DFT results

At the WC level, NdCuGa₃ [I4mm, No. 107] shows a density of states within about 0.2 eV of the Fermi energy of 3.411 states/eV per atom, a spin polarisation in the vicinity of the Fermi level of 90.78 % and a largest local magnetic moment (spin contribution) of 3.252 Bohr magnetons. When it is measured, the ordered moment is 2.13 μB (single crystal, for Nd, 0.3 K, single-crystal neutron diffraction).
At the TPSS level, Pb₂SnHg₂Se₅ [I4mm, No. 107] shows a density of states within about 0.2 eV of the Fermi energy of 0.225 states/eV per atom.
According to PBEsol, Mo₃CrN₄ [R-3m, No. 166] (remark: doubtful) has a density of states within about 0.2 eV of the Fermi energy of 0.651 states/eV per atom and a largest local magnetic moment (spin contribution) of 2.493 Bohr magnetons.
At the HSE06 level, orthorhombic WP shows a density of states within about 0.2 eV of the Fermi energy of 0.287 states/eV per atom.
According to rVV10, TiPt₂Se₃Te₃ [P3m1, No. 156] has a density of states within about 0.2 eV of the Fermi energy of 0.355 states/eV per atom, a Voigt–Reuss–Hill shear modulus of 26.27 GPa, a Hill-averaged Young's modulus of 66.46 GPa, an elastic stiffness c11 of 121.9 GPa, an elastic stiffness c12 of 38.65 GPa and an elastic stiffness c13 of 28.48 GPa.
According to N12, NiAs-type TiTe (at a pressure of 3 GPa) has a density of states within about 0.2 eV of the Fermi energy of 0.514 states/eV per atom and a mean Fermi speed of 2.276 10⁵ m/s.
At the rVV10 level, VTaCSe₂ [P3m1, No. 156] shows a density of states within about 0.2 eV of the Fermi energy of 0.252 states/eV per atom.
According to rVV10, Nb2RuCo3 [R-3m] (+1.5% biaxial strain in the (0001) plane) has a density of states within about 0.2 eV of the Fermi energy of 1.563 states/eV per atom.
At the PBEsol level, LaPtAu₂ [C2/c, No. 15] (at a pressure of 4.5 GPa) shows a density of states within about 0.2 eV of the Fermi energy of 0.443 states/eV per atom.
At the r2SCAN+rVV10 level, Sc₂ZrTiCo₄ [P4/mmm, No. 123] ((100) plane strained biaxially by +3.6%) (remark: doubtful) shows a density of states within about 0.2 eV of the Fermi energy of 0.403 states/eV per atom, a spin polarisation in the vicinity of the Fermi level of 60.19 %, a largest local magnetic moment (spin contribution) of 1.353 Bohr magnetons, a total energy per atom referenced to zero strain of 28.45 meV atom⁻¹ and a mean in-plane stress σ_∥ (positive = tensile) of 7.894 GPa.
According to r2SCAN, Sc₂PdAuGa₄ [Amm2, No. 38] has a density of states within about 0.2 eV of the Fermi energy of 0.246 states/eV per atom.
At the r2SCAN level, TiSnPtTe₆ [R3, No. 146] shows a density of states within about 0.2 eV of the Fermi energy of 0.556 states/eV per atom.
At the PBEsol level, Nb₂C [P-3m1, No. 164] ((10-10) plane strained biaxially by +2.25%) shows a density of states within about 0.2 eV of the Fermi energy of 0.431 states/eV per atom, a mean Fermi speed of 4.749 10⁵ m/s, a total energy per atom referenced to zero strain of 12.48 meV atom⁻¹ and a mean in-plane stress σ_∥ (positive = tensile) of 6.556 GPa.
According to AM05, ZrNiSi₃ [Cmmm, No. 65] has a density of states within about 0.2 eV of the Fermi energy of 0.212 states/eV per atom.
At the PBEsol level, ZrCoSi₃ [Cmmm, No. 65] shows a density of states within about 0.2 eV of the Fermi energy of 0.310 states/eV per atom, a Voigt–Reuss–Hill shear modulus of 98.79 GPa, a Hill-averaged Young's modulus of 246.9 GPa, a Poisson's ratio (Hill) of 0.250, a polycrystalline longitudinal sound velocity of 7.468 km s⁻¹ and a transverse sound velocity v_t of the polycrystalline aggregate of 4.314 km s⁻¹.
At the LDA level, Ti₂Cu₃Ag₃ [Pmm2, No. 25] ((001) plane strained biaxially by +2.4%) shows a density of states within about 0.2 eV of the Fermi energy of 0.735 states/eV per atom.